Computed values

When Zn$_{5}$CdS$_{4}$Se$_{2}$ (P3m1, No. 156) (pressure: 2 GPa) is calculated with r²SCAN (remark: without LO-TO splitting), the top zone-centre optical mode is 353 cm-1.
We ran GGA-PBEsol on Sb$_{2}$AlNAs$_{2}$ (P3m1, No. 156) and found that its DOS within ~0.2 eV of E$_{F}$ is 0.316 states/eV per atom.
We ran PET-OMat-S (machine-learned potential) on TlYTe2 (R3m) and found that its formation energy from the elements is -1.07 eV per atom.
When K2NiF4-type Ca$_{2}$SiO$_{4}$ (uniaxial strain ∥ [110]: +1.6%) is calculated with r2SCAN+D4, the atomic volume is 10.6 Å3/atom. Experimentally, unstrained Ca2SiO4 (P21/c) has a volume of 12.32 Å³/atom (diffraction).
When In₄GaAlP₂As₄ (P1) is calculated with rSCAN (remark: doubtful: it includes the strain energy of another functional's geometry), the formation energy from the elements is -0.42 eV per atom.
We ran HSE on ottemannite (Sn$_{2}$S$_{3}$) (uniaxial strain ∥ [010]: +0.5%) and found that its wavenumber of the lowest-lying optical phonon at the Brillouin zone centre (negative if imaginary) is 22.92 cm-1.
We ran HSE on AcRhH6 (R-3m) (-3% biaxial strain in the (0001) plane) and found that its atomic volume is 9.6 Å3/atom.
When Ir$_{2}$Ti$_{2}$Ca (I4/mmm, No. 139) is calculated with HSE, the atomic volume is 19.3 Å3/atom.
When Ir4P4Te3S (R3) (+1.5% biaxial strain in the (0001) plane) is calculated with HSE, the ε$_{zz}$ (z normal to the (0001) plane) is -1.073 %.
We ran HISS on delafossite InCuO$_{2}$ (under +2.4% shear between [11$\bar{2}$0] and [1$\bar{1}$00]) and found that its calculated energy band gap is 2.66 eV.
When AgLi$_{2}$PSe$_{2}$S$_{2}$ (Fmm2, No. 42) is calculated with r²SCAN, the density ρ is 3.615 g/cc, the mean NN distance is 2.259 angstrom, the unit-cell parameter a is 8.091 angstrom, the b is 8.198 angstrom, the lattice parameter c is 10.38 angstrom and the mean nearest-neighbor distance d$_{NN}$(S) is 2.058 angstrom.
We ran DSH on Ag$_{4}$KCsRb$_{2}$S$_{4}$ (C2/m, No. 12) and found that its calculated energy band gap is 2.05 eV.
When ZnSiN$_{2}$ (R$\bar{3}$m, No. 166) (uniaxial strain ∥ [11$\bar{2}$0]: -0.5%) is calculated with HSE06+BSE, the refractive index at 589 nm including excitonic effects is 2.520. When ZnSiN2 (Pna21) is measured, the refractive index is 2.18 (film, at 676.4 nm, in the basal plane, TM guided mode, assumed to be n_y).
When Zn$_{2}$Ru$_{2}$CaB (P4/mmm, No. 123) is calculated with OFR2, the atomic volume is 15.6 Å3/atom.
When SnCdCa (P6$_{3}$mc, No. 186) is calculated with GGA-PBEsol, the density ρ is 5.881 g/cc, the mean NN distance is 2.971 angstrom, the unit-cell parameter a is 4.820 angstrom, the lattice parameter c is 7.611 angstrom and the average distance from the Ca site to its 14 nearest neighbors is 3.445 angstrom.
We ran r²SCAN on Sr2TiGeO6 (Fm-3m) and found that its calculated energy band gap is 3.17 eV.
When Al$_{2}$InPAs$_{2}$ (I$\bar{4}$m2, No. 119) (-3% strain along [110], no Poisson relaxation) is calculated with r²SCAN, the mean NN distance is 2.434 angstrom, the shortest In–X distance (X in the first shell) is 2.581 angstrom and the d$_{max}$ from In to its first coordination shell is 2.581 angstrom.
When Pt$_{3}$TeS$_{2}$Se$_{3}$ (P3m1, No. 156) is calculated with HSE06+D3(BJ) (remark: doubtful: it relaxed to a cell whose proportions differ from the given one's by over 8%), the atomic volume is 18.8 Å3/atom.
When AlPdCaGe (R3m, No. 160) is calculated with LDA, the DOS within ~0.2 eV of E$_{F}$ is 0.525 states/eV per atom and the mean magnitude of the group velocity on the Fermi surface is 5.018 10⁵ m/s.
We ran evGW0@r2SCAN on B$_{3}$As$_{2}$Sb (P3m1, No. 156) (-1.5% biaxial strain parallel to (10$\bar{1}$0)) and found that its calculated E$_{g}$ (direct) is 2.338 eV.
When L12 Rh$_{3}$Ta (-3.6% strain along [110], no Poisson relaxation) is calculated with LDA, the calculated energy band gap is 0.00 eV.
When GaPdPt$_{2}$ (Fmmm, No. 69) is calculated with HSE (remark: doubtful: it includes the strain energy of another functional's geometry), the formation energy from the elements is -0.61 eV per atom.
We ran GGA-PBEsol on Zn$_{2}$CdBeTe$_{4}$ (R3m, No. 160) and found that its bulk modulus B$_{0}$ is 49 GPa.
We ran SCAN on BiNa$_{3}$Se$_{4}$ (I$\bar{4}$2m, No. 121) and found that its calculated E$_{g}$ (direct) is 1.128 eV.